DFT results

- 1:2 ordered perovskite Ba3MgNb2O9, -3.6% uniaxial deformation along [0001]: r²SCAN volume per atom 13.4 Å³/atom [experiment: unstrained Ba3MgNb2O9 (P-3m1): volume = 13.64 Å³/atom (diffraction)]
- rock-salt AlSb: SevenNet-0 (machine-learned potential) volume per atom 23.8 Å³/atom [experiment: AlSb (F-43m): volume = 28.86 Å³/atom (diffraction)]
- ordered Sn0.5Si0.5O2 (Cmmm): PBEsol+D3(BJ) volume per atom 10.0 Å³/atom
- ordered GaAs0.25Sb0.75 (Fmm2), Amm2-type order, 50% pairs of dissimilar atoms: r²SCAN volume per atom 27.2 Å³/atom
- MgHgSe2 (R3m), +1% biaxial strain in the (10-10) plane: LDA volume per atom 27.0 Å³/atom
- GaAlNSb (R3m): MACE-MPA-0 (machine-learned potential) (remark: doubtful: it relaxed to a cell whose proportions differ from the given one's by over 8%) volume per atom 18.5 Å³/atom
- hafnium zirconium titanium oxide HfZr2TiO8 (Pmm2): SevenNet-l3i5+D3(BJ) (machine-learned potential) volume per atom 11.0 Å³/atom
- molybdenum chromium nitride Mo3CrN4 (P-3m1), +1.6% uniaxial deformation along [1-100]: MACE-MPA-0 (machine-learned potential) volume per atom 9.7 Å³/atom
- NbW4 intermetallic (Fmmm): PET-OMat-S (machine-learned potential) volume per atom 16.5 Å³/atom
- CoCu3Al3 (R3m): PBEsol volume per atom 12.6 Å³/atom
- calcium magnesium fluoride CaMgF4 (P4/mmm), biaxially strained by -2% in the (100) plane: PBE volume per atom 11.9 Å³/atom
- Zn2Al2O5 (P63/mmc), at 8 GPa: PBEsol+D3(BJ) volume per atom 9.7 Å³/atom
- In6GaN2As5 (R3m): PET-MAD-S 1.6 (machine-learned potential) volume per atom 23.6 Å³/atom
- ScSb3Se3Te3 (Cm): LDA volume per atom 28.6 Å³/atom
- cubic perovskite CsPbBr3: PET-OMat-S (machine-learned potential) volume per atom 43.3 Å³/atom [experiment: volume = 40.45 Å³/atom (diffraction)]
- monoclinic HfO2 (P21/c), at 3 GPa: WC volume per atom 11.2 Å³/atom [experiment: HfO2 (P21/c) at ambient pressure: volume = 11.53 Å³/atom (diffraction)]